First-principles data

Q: What does GGA-PBE give for a 2D sheet of CdO?
A: The work function is 4.30 eV.

Q: What does MACE-MPA-0 (machine-learned potential) give for HfTiN2 (P3m1) (-1% uniaxial strain along [1-100])?
A: The volume is 10.6 Å3/atom.

Task: estimate the r²SCAN result for orthorhombic VMn2O6 (#64).
Answer: total magnetic moment per atom 0.78 μB per atom

Task: estimate the SevenNet-l3i5+D3(BJ) (machine-learned potential) result for InGaS3 (R3c) (-1.5% biaxial strain in the (0001) plane) (remark: without LO-TO splitting).
Answer: maximum zone-center phonon frequency (no LO-TO splitting) 353 cm⁻¹

Task: estimate the PET-OMat-S (machine-learned potential) result for trigonal TiRu3Al2 (#164).
Answer: bulk modulus B_0 199 GPa

Task: estimate the LAK result for 6R-CaSi2 (#166).
Answer: density of states N(E) averaged over approximately E_F ± 0.2 eV 0.128 states/eV per atom

Task: estimate the PBE+D3 result for wurtzite MgO (#186) (+2.25% (0001) biaxial strain, out-of-plane dimension fixed).
Answer: total energy per atom referenced to zero strain 9.981 meV per atom and avg. in-plane stress (+ = tension) 5.452 GPa

Task: estimate the GGA-PBEsol result for rhombohedral NaTaN2 (#166) (+4.5% isotropic strain within the (0001) plane).
Answer: total energy per atom referenced to zero strain 66.51 meV per atom and avg. in-plane stress (+ = tension) 18.65 GPa

Task: estimate the LAK result for AuSbSSe (R3m).
Answer: orientationally averaged effective hole mass (harmonic average) 0.565 m0

Task: estimate the PET-OMat-S (machine-learned potential) result for orthorhombic RuGe (#62).
Answer: volume 15.0 Å3/atom

Task: estimate the GGA-PBEsol result for hexagonal LiTaF3 (#194) (ε_[1-100] = -2.4%, uniaxial).
Answer: density of states N(E) averaged over approximately E_F ± 0.2 eV 0.891 states/eV per atom, total energy per atom referenced to zero strain 0.152 meV per atom and uniaxial stress (+ tensile, − compressive) -0.098 GPa

Measurements on GaAs (P63mc) find a = 3.989, c = 6.564 Å (powder). Measurements on GaAs (zincblende, F-43m) find a density of 5.32 g/cm³ (300 K).
Task: estimate the GGA-PBE result for wurtzite GaAs (P63mc).
Answer: ρ 5.055 g/cm^3, average nearest-neighbor distance 2.487 Å, unit-cell edge length a 4.053 Å, c 6.679 Å and mean bond length between the As site and its 4 nearest neighbours 2.490 Å

Task: estimate the PBE+D3(BJ) result for trigonal WMoS3Se (#156) (ε_[0001] = -3.6%, uniaxial).
Answer: unit-cell edge length a 3.188 Å, c 23.65 Å, ρ 7.257 g/cm^3, average nearest-neighbor distance 2.422 Å, distance from tungsten to the closest atom in its first coordination shell 2.402 Å and maximum first-shell W–neighbour separation r_max 2.522 Å

Task: estimate the GGA-PBEsol result for tetragonal Co3Ni3PdZn (#99) (-0.5% isotropic strain within the (110) plane).
Answer: volume 11.2 Å3/atom

Task: estimate the GGA-PBE result for β-Ga2O3 (+3% [010] uniaxial strain, lateral dimensions fixed).
Answer: average nearest-neighbor distance 1.901 Å, distance from gallium to the closest atom in its first coordination shell 1.866 Å and maximum first-shell Ga–neighbour separation r_max 2.158 Å

Q: What does MACE-MPA-0 (machine-learned potential) give for tetragonal GeWO5 (#107) (remark: without LO-TO splitting)?
A: The maximum zone-center phonon frequency (no LO-TO splitting) is 952 cm⁻¹.

Q: What does r²SCAN give for 1T-TiSe2 (pressurized to 2 GPa)?
A: The density of states N(E) averaged over approximately E_F ± 0.2 eV is 0.253 states/eV per atom and the Fermi-surface average of v_F is 4.303 10⁵ m/s.

Task: estimate the GGA-PBE result for tetragonal ZrNbCN (#123) (+1% (001) biaxial strain, out-of-plane dimension fixed).
Answer: density of states N(E) averaged over approximately E_F ± 0.2 eV 0.383 states/eV per atom, Fermi-surface average of v_F 7.511 10⁵ m/s, total energy per atom referenced to zero strain 4.504 meV per atom and avg. in-plane stress (+ = tension) 6.277 GPa

In experiments on unstrained BeBr2 (Ibam), the highest zone-centre phonon is 585 cm⁻¹ (powder, Raman spectroscopy).
Q: What does PBE+D3(BJ) give for orthorhombic BeBr2 (#72) (ε_[001] = -2.4%, uniaxial) (remark: without LO-TO splitting)?
A: The maximum zone-center phonon frequency (no LO-TO splitting) is 600 cm⁻¹.

Task: estimate the optB88-vdW result for CdI2-type HfSe2 (+3% isotropic strain within the (0001) plane).
Answer: volume 26.6 Å3/atom

Q: What does GGA-PBEsol give for NbWV2S8 (Imm2)?
A: The volume is 18.0 Å3/atom.

Task: estimate the DFT-LDA result for monoclinic WMoS2Se2 (#6) (-3% isotropic strain within the (001) plane).
Answer: orientationally averaged effective hole mass (harmonic average) 0.974 m0

Task: estimate the Stillinger-Weber (force field) result for a 2D sheet of MoSSe (+1% equibiaxial in-plane strain).
Answer: total energy per atom referenced to zero strain 2.319 meV per atom and average in-plane stress (tensile positive) 1.212 N/m

Q: What does HSE give for defect pyrochlore AgTaO3 (+2.4% (110) biaxial strain, out-of-plane dimension fixed)?
A: The calculated smallest direct gap is 3.066 eV.

Q: What does MACE-MPA-0 (machine-learned potential) give for monoclinic AuAgSn3 (#5)?
A: The E_form is -0.05 eV per atom.

Q: What does rev-vdW-DF2 give for orthorhombic InBN2 (#51)?
A: The E_form is -0.02 eV per atom.

Experiment gives unstrained Ca3WO6 (P21/c) a volume of 12.91 Å³/atom (diffraction).
Q: What does GGA-PBE give for monoclinic Ca3WO6 (#14) (+1.6% isotropic strain within the (001) plane)?
A: The volume is 13.5 Å3/atom.

Q: What does SevenNet-0 (machine-learned potential) give for orthorhombic LaScHf2O7 (#71) (C2 chemical order, 67% hetero-pairs)?
A: The Poisson's ratio ν_H in the Hill approximation is 0.322, the speed of sound (longitudinal, polycrystalline) is 5.598 km/s, the v_t (polycrystal) is 2.868 km/s and the Debye temperature (elastic) is 407.6 K.

Q: What does GGA-PBE give for cubic LuPdZnAl (#216)?
A: The E_form is -0.62 eV per atom.

Q: What does PET-OMAD-S (machine-learned potential) give for orthorhombic Ta2WTiSi4 (#25)?
A: The E_form is -0.36 eV per atom.

Task: estimate the GGA-PBE result for CoNiGeSi (Pmmm) (at 3 GPa).
Answer: density of states N(E) averaged over approximately E_F ± 0.2 eV 0.574 states/eV per atom and Fermi-surface average of v_F 4.639 10⁵ m/s

When SrTiO3 (Pm-3m) is measured, the volume is 11.91 Å³/atom (diffraction).
Q: What does GGA-PBE give for cubic SrTiO3 (Pm-3m)?
A: The volume is 12.2 Å3/atom.